DFT results

[PBE+D3(BJ)] trigonal Te (P3121): volume = 32.7 Å³/atom [experimental value: volume 33.94 Å³/atom (diffraction)]
[HSE06] ZnCdSSe (P3m1, No. 156): computed largest gap near E_F = 1.710 eV, computed ε(lowest unoccupied) − ε(highest occupied) = 1.710 eV [experimental value: Cd0.5Zn0.5S0.5Se0.5 (wurtzite, P63mc): band gap 2.43 eV (film, 300 K, optical transmission)]
[PBE+D3(BJ)] Zn₂GeSiN₄ (Pc, No. 7), aluminum incorporated on the zinc sublattice (site 2 of 2), 25% Al substitution: computed largest gap near E_F = 2.492 eV, computed ε(lowest unoccupied) − ε(highest occupied) = 0.000 eV
[PBE+D3(BJ)] SnHfS₄ (P2/m, No. 10), sheet, 1L: electron affinity χ = 6.20 eV